{"compound": "trigonal GaAlSb2", "space_group": "P3m1", "method": "MACE-MPA-0+D3(BJ) (machine-learned potential)", "volume [Å³ per atom]": 28.8}
{"compound": "rhombohedral In3GaO6", "space_group": "R3", "system": "-0.8% biaxial strain in the (10-10) plane", "method": "PBEsol", "volume [Å³ per atom]": 11.8}
{"compound": "cubic calcium hexaboride", "space_group": "Pm-3m", "experiment": "volume = 10.21 Å³/atom (diffraction)", "method": "MACE-MPA-0 (machine-learned potential)", "volume [Å³ per atom]": 10.1}
{"compound": "Ga2AlSbAs2", "space_group": "Cm", "system": "+2% biaxial strain in the (001) plane", "method": "LDA", "volume [Å³ per atom]": 24.6}